Ti6Ta3Au4C6 (space group R3m, rhombohedral), (0001) slab
functional: RPBE
E_ad of H using RPBE: 0.52 eV

CsSr7Ni12 (space group P3m1, trigonal)
functional: r²SCAN+rVV10
remark: the magnetic order is undecided
total magnetic moment per atom: 0.15 Bohr magnetons per atom

Zr2Se (space group Pnnm, orthorhombic)
functional: r2SCAN
heat of formation: -1.06 eV atom⁻¹

GdCu8Cd3AlSn3Se4S12 (space group Pm, monoclinic)
functional: r2SCAN
remark: the magnetic order is undecided
total magnetic moment per atom: 0.22 Bohr magnetons per atom

Li6MgHfO6 (space group R3, rhombohedral)
functional: r2SCAN
atomic volume: 9.4 Å³/atom

Zn2PI (space group Pna21, orthorhombic)
functional: r²SCAN+rVV10
bulk modulus B_0: 45 GPa

MgIn6Ti(BO3)8 (space group R-3, rhombohedral)
functional: r2SCAN
mass per unit volume: 5.02 g cm⁻³
energy relative to the most stable decomposition products: 22 meV atom⁻¹
cohesive energy E_c: 5.89 eV atom⁻¹

Li5B6C6 (space group P-31m, trigonal)
functional: r2SCAN
mass per unit volume: 2.08 g cm⁻³
energy relative to the most stable decomposition products: 57 meV atom⁻¹
cohesive energy E_c: 5.67 eV atom⁻¹
N(E_F): 0.21 per eV per atom

Ni4CuGa3 (space group Cmmm, orthorhombic)
functional: r2SCAN
mass per unit volume: 9.04 g cm⁻³
energy relative to the most stable decomposition products: 7 meV atom⁻¹
cohesive energy E_c: 4.20 eV atom⁻¹
N(E_F): 0.51 per eV per atom

Hf2CO (space group Fd-3m), (110) surface
functional: r2SCAN
WF: 3.84 eV

Gd7Cu16HfO32 (space group P1)
functional: r²SCAN+U
mass per unit volume: 7.56 g cm⁻³
energy relative to the most stable decomposition products: 12 meV atom⁻¹

tin(IV) sulfide (space group Fd-3m, cubic)
functional: HSE06
calculated electronic band gap: 2.02 eV
observed: SnS2 (hexagonal, P-3m1): band gap = 2.3 eV

Hf10Ta2Be4HgSi8Te4 (space group C2/m, monoclinic)
functional: r²SCAN+rVV10
energy relative to the most stable decomposition products: 55 meV atom⁻¹
N(E_F): 0.26 per eV per atom

AlIr2O6 (space group Pbcn, orthorhombic)
functional: r2SCAN
mass per unit volume: 9.43 g cm⁻³
energy relative to the most stable decomposition products: 81 meV atom⁻¹
cohesive energy E_c: 5.37 eV atom⁻¹
N(E_F): 0.42 per eV per atom

indium orthovanadate (space group Cmcm, orthorhombic)
functional: r2SCAN
atomic volume: 13.6 Å³/atom
observed: volume = 13.53 Å³/atom (diffraction)

In5Se7 (space group R-3, rhombohedral)
functional: r²SCAN+rVV10
calculated electronic band gap: 0.00 eV

Gd2RuO6 (space group P-3)
functional: r2SCAN
bulk modulus B_0: 141 GPa

CeNi16Si7O32 (space group P-43m, cubic)
functional: r²SCAN+U
mass per unit volume: 5.47 g cm⁻³
energy relative to the most stable decomposition products: 28 meV atom⁻¹

Ca2Ag3AuZr2O8 (space group P2, monoclinic)
functional: HSE06
calculated smallest direct band-gap energy E_g,dir: 3.65 eV
calculated fundamental gap including spin–orbit effects: 3.47 eV

Sr2CaZnGaAsO4 (space group P4/nmm, tetragonal)
functional: r2SCAN
heat of formation: -2.27 eV atom⁻¹

holmium dititanate (space group Fd-3m, cubic)
functional: r²SCAN+U
remark: 4f levels left out
calculated smallest direct band-gap energy E_g,dir: 3.45 eV

Fe6RuPd (space group P4mm, tetragonal)
functional: r2SCAN
remark: the magnetic order is undecided
maximum local magnetic moment: 3.11 μ_B
J_s: 0.00 T
Fermi-level spin polarization magnitude: 0.00 %
energy advantage of parallel spin alignment over the best alternative arrangement: -3 meV per magnetic atom

HfV2O4(OH)2 (space group Pnma, orthorhombic)
functional: r²SCAN+U
mass per unit volume: 5.60 g cm⁻³

Ca3Lu2Ge5 (space group Pnma, orthorhombic), (010) slab
functional: r2SCAN
WF: 3.42 eV